LDA run on ordered Hg₀.₂Zn₀.₈S₀.₂Te₀.₈ (112̄0) surface (space group R3m), t_film = 8.5 Å finished: calculated smallest direct gap = 1.557 eV
HSE06 run on ordered AlP₀.₆As₀.₂Sb₀.₂ (112̄0) surface (space group R3m), t_film = 8.0 Å finished: calculated smallest direct gap = 1.807 eV
HSE06 run on HgGa₄As₄S (112̄0) surface (space group R3m), t_film = 6.0 Å finished: calculated smallest direct gap = 1.457 eV
HSE06 run on Sr₃V₂O₈ (strontium vanadium oxide) (space group C2) finished: calculated smallest direct gap = 5.466 eV [measured: Sr3V2O8 (R-3m): optical gap = 3.75 eV (powder, diffuse reflectance edge)]
r²SCAN run on K₂Se₅ (potassium selenide) (space group C2/m), (110)-oriented surface, t_film = 12.3 Å finished: calculated smallest direct gap = 1.509 eV
HISS run on CuAlTe2 (space group Pm), sheet, 2 layers finished: calculated smallest direct gap = 2.148 eV [measured: bulk CuAlTe2 (I-42d): band gap = 2.06 eV]
HSEsol run on GeO₂ (space group Pna2₁) finished: calculated smallest direct gap = 5.719 eV [measured: GeO2 (rutile, P42/mnm): band gap = 4.68 eV]
evGW0@PBEsol run on Bi₂S₂Te (space group R3m) finished: calculated smallest direct gap = 1.133 eV
LDA run on MgTe (magnesium telluride) (space group Pmmn) finished: calculated smallest direct gap = 2.156 eV [measured: MgTe (zincblende, F-43m): band gap = 3.4 eV (direct, low temperature)]
HSE06 run on RbLiTeCl₆ (space group P312) finished: calculated smallest direct gap = 3.934 eV
HSE06 run on InHBr (110) surface (space group C2/m), t_film = 12.7 Å (remark: doubtful: the cells may differ in a second way, such as a distortion that only some of them made, so their differences needn't come from the stated change) finished: calculated smallest direct gap = 3.057 eV
HISS run on Y2LuScO6 (space group P21/c), (010) surface, 5.5 Å film finished: calculated smallest direct gap = 5.207 eV
LDA run on Cs₂NiH₄ (cesium nickel hydride) (space group I4/mmm) finished: calculated smallest direct gap = 1.247 eV
LDA run on YAgSe2 (space group P-421m), (100) surface, 16.6 Å film finished: calculated smallest direct gap = 1.157 eV
HSE06 run on intermetallic SrScIn (100) surface (space group P4/nmm), t_film = 9.8 Å finished: calculated smallest direct gap = 0.367 eV
HSE03+SOC run on intermetallic Ca₂CdBi₂ (100) surface (space group Cmc2₁), t_film = 9.5 Å finished: calculated smallest direct gap = 0.167 eV
LDA run on ordered W₀.₅Mo₀.₅Se₀.₅Te₁.₅ (space group Pmn2₁), two-dimensional (2D) nanosheet, 2 monolayers finished: calculated smallest direct gap = 0.886 eV
HSE06 run on In₅N₂As₂Sb (010) surface (space group Cm), t_film = 4.0 Å finished: calculated smallest direct gap = 2.175 eV
r²SCAN run on In2Al3P5 (space group R3m), (11-20) surface, 6.0 Å film finished: calculated smallest direct gap = 0.911 eV
LDA run on In₂SnTeO₈ (010) surface (space group Cmmm), t_film = 7.0 Å finished: calculated smallest direct gap = 1.330 eV
r²SCAN run on intermetallic LiZrPtGa (space group F4̄3m) finished: calculated smallest direct gap = 1.997 eV
HSE06 run on BaAgP (barium silver phosphide) (space group P6₃/mmc), (112̄0)-oriented surface, t_film = 4.4 Å finished: calculated smallest direct gap = 1.159 eV
HISS+SOC run on RuPS (100) surface (space group P2₁/c), t_film = 5.3 Å finished: calculated smallest direct gap = 0.834 eV
HSE06 run on pseudo-scheelite CsO₄I (001) surface, t_film = 14.4 Å finished: calculated smallest direct gap = 4.878 eV
HISS run on TlCdBr₃ (thallium cadmium bromide) (space group Pnma), (010)-oriented surface, t_film = 6.1 Å finished: calculated smallest direct gap = 4.760 eV
HSE06 run on Sn₃O₄ (tin oxide) (space group Pbam), (100)-oriented surface, t_film = 10.9 Å finished: calculated smallest direct gap = 1.632 eV
HSE06 run on ordered PbS₀.₈Se₀.₂ (110) surface (space group I4/m), t_film = 13.3 Å finished: calculated smallest direct gap = 1.808 eV
HISS run on CsVCl6 (space group F-43m), (110) surface, 10.6 Å film finished: calculated smallest direct gap = 2.515 eV
HISS run on ZnWO₄ (zinc tungsten oxide) (space group P2₁/c), (001)-oriented surface, t_film = 10.3 Å finished: calculated smallest direct gap = 4.421 eV
r²SCAN run on Ga₂NP (110) surface (space group Pmc2₁), t_film = 12.1 Å finished: calculated smallest direct gap = 1.545 eV
SCAN+rVV10 run on beta-Be₃N₂ (101̄0) surface, t_film = 4.9 Å finished: calculated smallest direct gap = 3.352 eV [measured: Be3N2 (Ia-3): band gap = 3.8 eV (film, ellipsometry)]
sX-LDA run on Al2Te3 (space group Cc), (010) surface, 19.0 Å film finished: calculated smallest direct gap = 1.677 eV [measured: bulk Al2Te3 (hexagonal, P63mc): band gap = 2.2 eV]